{"compound": "Ir3Pd", "space_group": "Pm-3m", "system": "on the lattice of Ni3Pd", "method": "r²SCAN", "bulk modulus B0 [GPa]": 808}
{"compound": "MnZn₂Te₃ (manganese zinc telluride)", "space_group": "Cm", "method": "PET-OMat-S (machine-learned potential)", "bulk modulus B0 [GPa]": 41}
{"compound": "Ge₇C", "space_group": "P3m1", "method": "PET-OMAD-S (machine-learned potential)", "bulk modulus B0 [GPa]": 75}
{"compound": "CsGeClI₂", "space_group": "Pmmm", "method": "GGA-PBE", "bulk modulus B0 [GPa]": 18}
{"compound": "Al₅Sb₄Bi", "space_group": "I4̄m2", "method": "PET-OMAD-S (machine-learned potential)", "bulk modulus B0 [GPa]": 50}
{"compound": "TiMoS4", "space_group": "P-6m2", "method": "GFN1-xTB (tight binding)", "remark": "doubtful: it relaxed to a cell whose proportions differ from the given one's by over 8%", "bulk modulus B0 [GPa]": 54}
{"compound": "InAlN2", "space_group": "P3m1", "method": "MACE-MPA-0 (machine-learned potential)", "bulk modulus B0 [GPa]": 146}
{"compound": "2H-WS2", "space_group": "P63/mmc", "experiment": "bulk modulus 61 GPa", "method": "rev-vdW-DF2", "bulk modulus B0 [GPa]": 60}
{"compound": "BaBe₃O₄ (barium beryllium oxide)", "space_group": "P6̄2c", "method": "r²SCAN", "bulk modulus B0 [GPa]": 144}
{"compound": "face-centered cubic nickel", "experiment": "bulk modulus 186 GPa (300 K)", "method": "LDA", "bulk modulus B0 [GPa]": 256}
{"compound": "NaMgSb (sodium magnesium antimonide)", "space_group": "P4/nmm", "method": "PBEsol+D3(BJ)-ATM", "bulk modulus B0 [GPa]": 32}
{"compound": "rocksalt tin monoarsenide", "method": "AM05", "bulk modulus B0 [GPa]": 72}
{"compound": "VBC", "space_group": "P6̄m2", "method": "PET-OMat-S (machine-learned potential)", "bulk modulus B0 [GPa]": 274}
{"compound": "Zr₂VCN₂", "space_group": "P3m1", "method": "PET-OMAD-S (machine-learned potential)", "bulk modulus B0 [GPa]": 249}
{"compound": "wurtzite BP", "space_group": "P63mc", "experiment": "BP (zinc blende, F-43m): bulk modulus 173 GPa (elastic measurements)", "method": "r²SCAN+rVV10", "bulk modulus B0 [GPa]": 173}
{"compound": "ScSbSTe2", "space_group": "R3m", "system": "on the lattice of InSbSTe2", "method": "PET-OMat-S+D3(BJ) (machine-learned potential)", "bulk modulus B0 [GPa]": 32}